DFT results

MACE-MPA-0 (machine-learned potential) gives Ca2MgPt4Ge3 [P-4m2] a volume of 19.3 Å3/atom.
HSE03 predicts that YTiNbIr2 [I-4m2] has a volume of 19.7 Å3/atom.
rVV10 predicts that C4N4O4Si [P2_1/c] has a volume of 13.9 Å3/atom.
Experimentally, LuSi2 (P6/mmm) has a volume of 16.44 Å³/atom (diffraction). r²SCAN predicts that LuSi2 (lutetium disilicide) [I4_1/amd] has a volume of 18.2 Å3/atom.
PBEsol gives Cu6Pd2BiSb [P-6m2] a volume of 16.0 Å3/atom.
PET-MAD-S 1.6 (machine-learned potential) predicts that MgC2 (magnesium acetylide) [P4_2/mnm] (+0.75% biaxial strain in the (110) plane) has a volume of 13.1 Å3/atom.
PET-MAD-S 1.6 (machine-learned potential) predicts that In5N4P [R3m] (-1% uniaxial strain along [11-20]) has a volume of 17.2 Å3/atom.
PET-OMAD-S (machine-learned potential) predicts that Mg2CaBN3 [P6_3/mmc] has a volume of 14.2 Å3/atom.